Q: What does PBE give for the Ru-Co-Pt-Ni compound RuCoPtNi (space group Pmmm) (in the unit cell of FeCoPtNi)?
A: The total magnetic moment per atom is 0.57 μB/atom.

Task: estimate the PBE+U result for HgMnSbO4 (space group P4322).
Answer: total magnetic moment per atom 0.67 μB/atom

Q: What does r2SCAN give for Cd2MnO3 (cadmium manganese oxide) (space group Immm)?
A: The total magnetic moment per atom is 0.00 μB/atom.

Q: What does PBEsol give for the Co-Pt-Cu compound CoPt2Cu (space group I-4m2)?
A: The total magnetic moment per atom is 0.58 μB/atom.

Q: What does PBE+U give for Na2FeSnO4 (sodium iron tin oxide) (space group Pmn21)?
A: The total magnetic moment per atom is 0.50 μB/atom.

Q: What does rSCAN give for AgAuReCl6 (silver gold rhenium chloride) (space group R3)?
A: The total magnetic moment per atom is 0.33 μB/atom.

Task: estimate the PBEsol result for CrTiNbN3 (chromium titanium niobium nitride) (space group P-3m1) (P-3m1-ordered, unlike-pair fraction 0%).
Answer: total magnetic moment per atom 0.35 μB/atom

Task: estimate the LDA result for Ni (space group Fm-3m).
Answer: total magnetic moment per atom 0.57 μB/atom
Experiment gives it a saturation moment per atom of 0.606 μB (fcc, 0 K).

Task: estimate the revPBE result for hexagonal Fe3Sn (antiferromagnetic order between adjacent (0001) planes).
Answer: total magnetic moment per atom 0.00 μB/atom
As measured, Fe3Sn (P63/mmc) has a net moment of 1.7 μB/atom (at 2 K, by SQUID magnetometry, on a single crystal).

Q: What does HSE03 give for LiCdCoF6 (lithium cadmium cobalt fluoride) (space group P-31c) (FM ordering)?
A: The total magnetic moment per atom is 0.44 μB/atom.

Task: estimate the vdW-DF-C09 result for the Ni-Co-Al compound NiCoAl (space group F-43m) (ε_biax = -1.5% in the (001) plane).
Answer: total magnetic moment per atom 0.35 μB/atom

Q: What does PBE give for Mn2BiCl (manganese bismuth chloride) (space group P3m1) (under an applied pressure of 1.5 GPa)?
A: The total magnetic moment per atom is 0.00 μB/atom.

Task: estimate the r2SCAN+rVV10 result for V2W2Se7Te (space group P3m1) (in the unit cell of Ta2W2Se7Te).
Answer: total magnetic moment per atom 0.17 μB/atom

Q: What does PBEsol give for ZnMnTe2 (zinc manganese telluride) (space group Cm)?
A: The total magnetic moment per atom is 0.00 μB/atom.

Task: estimate the PBE result for the Fe-Ni compound Fe3Ni2 (space group P4/mmm).
Answer: total magnetic moment per atom 1.75 μB/atom
When Fe0.6Ni0.4 (alloy, Fm-3m) is measured, the saturation moment per atom is 1.82 μB.

Task: estimate the PBEsol result for Sr2ZrRuO6 (strontium zirconium ruthenium oxide) (space group I4/m) (under biaxial strain of +4.5% in the (001) plane, other dimensions fixed).
Answer: total magnetic moment per atom 0.20 μB/atom

Task: estimate the LDA result for W3VS7Se (space group P3m1) (ε_biax = -2.4% in the (0001) plane).
Answer: total magnetic moment per atom 0.00 μB/atom

Task: estimate the PBE+U result for Ba6V5PtO18 (barium vanadium platinum oxide) (space group P1).
Answer: total magnetic moment per atom 0.17 μB/atom

Task: estimate the vdW-DF-cx result for spinel CoGa2O4 (in the unit cell of MnGa2O4).
Answer: total magnetic moment per atom 0.00 μB/atom

Task: estimate the PBEsol result for hcp Co (ε_biax = -1.6% in the (0001) plane).
Answer: total magnetic moment per atom 1.58 μB/atom
Experimentally, unstrained Co (P63/mmc) has a saturation moment per atom of 1.72 μB (extrapolated to 0 K).

Task: estimate the revPBE result for NiO (space group R-3m) (+2.4% uniaxial strain along [0001]).
Answer: total magnetic moment per atom 0.00 μB/atom

Q: What does PBEsol give for a sheet of CoPd5Br2 (cobalt palladium bromide) (in the unit cell of CoPd5I2)?
A: The total magnetic moment per atom is 0.51 μB/atom.

Q: What does WC give for Pr2O3 (praseodymium oxide) (space group P-3m1) (uniaxially strained by -1% along [0001])?
A: The total magnetic moment per atom is 0.80 μB/atom.

Q: What does LDA give for TiCo (space group Pm-3m) (+1.5% biaxial strain in the (001) plane, other dimensions held)?
A: The total magnetic moment per atom is 0.00 μB/atom.

Q: What does r2SCAN give for T′-Nd2CuO4 (space group I4/mmm)?
A: The total magnetic moment per atom is 0.82 μB/atom.

Task: estimate the PBEsol result for MnIr3 (space group Cmcm) (-1% biaxial strain in the (001) plane).
Answer: total magnetic moment per atom 0.00 μB/atom

Task: estimate the PBE+U result for the Eu-Co-Ni-Cd compound Eu2Co12Ni3Cd2 (space group R-3m).
Answer: total magnetic moment per atom 0.27 μB/atom

Task: estimate the r2SCAN result for Li2Co2Ge2O7 (space group Ama2).
Answer: total magnetic moment per atom 0.00 μB/atom

Q: What does PBE give for PdNi2 (space group Immm) (+0.75% uniaxial strain along [001])?
A: The total magnetic moment per atom is 0.60 μB/atom.

Q: What does LDA give for PrN (praseodymium nitride) (space group Fm-3m)?
A: The total magnetic moment per atom is 0.88 μB/atom.

Task: estimate the r2SCAN result for LaVO3 (lanthanum vanadium oxide) (space group Pm-3m) (remark: doubtful).
Answer: total magnetic moment per atom 0.40 μB/atom

Task: estimate the PBE result for YMn4As12 (yttrium manganese arsenide) (space group Im-3).
Answer: total magnetic moment per atom 0.29 μB/atom